First-principles data

r2SCAN meta-GGA run on TiMo5Ge2 in P-4m2 finished: formation energy = -0.29 eV/atom
r2SCAN+rVV10 shifted to the HSE06 gap run on Ba3SeS2 in C2/c finished: refractive index at long wavelengths = 2.13, electronic permittivity = 4.54, refractive index at 589 nm = 2.24, birefringence at long wavelengths = 0.001, birefringence at 589 nm = 0.000, Abbe number = 13
r2SCAN meta-GGA run on Y2HfNiCu2Al3 in Amm2 finished: plasma frequency = 3.48 eV, rms Fermi velocity = 3.53 ×10⁵ m/s, resistivity times mean free path = 15.0 ×10⁻¹⁶ Ω m², lowest plasma frequency = 3.00 eV, highest plasma frequency = 4.24 eV, resistivity times mean free path along best axis = 9.70 ×10⁻¹⁶ Ω m²
r2SCAN meta-GGA run on Sc6CuAl5 in Cmmm finished: bulk modulus = 84 GPa
r2SCAN meta-GGA run on CaZrPt in P4/nmm finished: quadrupole coupling size (Zr) = 22.2 MHz, highest NQR line (Zr) = 6.65 MHz
r2SCAN meta-GGA run on LaPd3Zn9 in C2/m finished: mean Bader charge (La) = 1.49 e, mean Bader charge (Pd) = -0.73 e, mean Bader charge (Zn) = 0.08 e
r2SCAN shifted to the HSE06 gap run on CuMg30ZnO32 in P4/mmm finished: refractive index at long wavelengths = 1.66, electronic permittivity = 2.76, refractive index at 589 nm = 1.68, birefringence at long wavelengths = 0.025, birefringence at 589 nm = 0.030, Abbe number = 67
r2SCAN+rVV10 run on C10H16CaCuO10 in P-1 finished: mean Bader charge (Ca) = 1.69 e, mean Bader charge (Cu) = 1.21 e, mean Bader charge (H) = 0.18 e, mean Bader charge (C) = 0.68 e, mean Bader charge (O) = -1.25 e
r2SCAN meta-GGA run on La3Zn11 in Immm finished: mean Bader basin volume (La) = 22.5 Å³, mean Bader basin volume (Zn) = 18.4 Å³
r2SCAN meta-GGA run on Ca4Au10In3 in Cmce finished: volume = 20.9 Å³/atom; vs measured: volume = 20.62 Å³/atom (273 K, diffraction)
r2SCAN meta-GGA run on Rb4LiZn3F12 in Im-3m finished: net magnetic moment = 0.05 μB/atom
r2SCAN meta-GGA run on BaAgIn3 in Cmcm finished: absorption of a small sphere in water (400 to 700 nm) = 17 μm²/μm³, absorption of a small sphere in water (700 to 1350 nm) = 6.3 μm²/μm³
r2SCAN meta-GGA run on Y2Co3IrP4 in P-4m2 finished: volume = 14.2 Å³/atom
r2SCAN+rVV10 run on La8Sb5As in I-4 finished: mean Bader charge (La) = 1.32 e, mean Bader charge (Sb) = -1.74 e, mean Bader charge (As) = -1.83 e
r2SCAN+rVV10 run on C13H14ClN3O2 in P21 finished: field gradient Vzz (Cl) = 34.9 ×10²¹ V/m², field gradient's asymmetry (Cl) = 0.11, quadrupole coupling size (Cl) = 68.9 MHz, highest NQR line (Cl) = 34.5 MHz
r2SCAN meta-GGA run on Ti2NbNi in P4/mmm finished: electrons per atom (filled shells, Ti 3d) = 2.9, band centre from the Fermi level (filled shells, Ti 3d) = -1.78 eV, electrons per atom (filled shells, Nb 4d) = 4.5, band centre from the Fermi level (filled shells, Nb 4d) = -1.82 eV, electrons per atom (filled shells, Ni 3d) = 8.8, band centre from the Fermi level (filled shells, Ni 3d) = -2.45 eV